[PET-OMat-S (machine-learned potential)] cubic intermetallic ReNb in Pm-3m, at 4 gigapascals: longitudinal sound velocity v_l (polycrystalline) = 5.644 km s⁻¹, transverse acoustic velocity v_T in polycrystalline form = 3.043 km s⁻¹, elastic-constant Debye temperature T_D = 398.7 K
[DFT (LDA)] orthorhombic calcium difluoride: mean atomic volume = 11.5 Å³ per atom; vs measured: CaF2 (Fm-3m): volume = 13.59 Å³/atom (298 K, diffraction)
[DFT-PBEsol] orthorhombic SnGeSi2O8 in Immm: formation energy per atom = -2.20 eV/atom
[DFT-PBEsol] trigonal cadmium mercury zinc sulfide CdHgZn2S4 in P3m1, (0001) biaxial strain, ε = -1.2%: mean atomic volume = 21.7 Å³ per atom
[DFT-r2SCAN] monoclinic ordered Sc0.75Ga0.25N in C2/m: theoretical VBM–CBM gap = 0.93 eV
[DFT-PBEsol] Pb7Si in P3m1: density of states N(E) averaged over approximately E_F ± 0.2 eV = 0.383 states/eV per atom
[EAM (force field)] ZrCuAl4 in Cmme (remark: doubtful: it relaxed to a cell whose proportions differ from the given one's by over 8%; without LO-TO splitting): highest-frequency Γ mode without LO–TO splitting = 296 cm^-1
[PBE+D3(BJ)] trigonal indium gallium aluminum selenide InGaAl2Se6 in P-3m1: theoretical VBM–CBM gap = 0.00 eV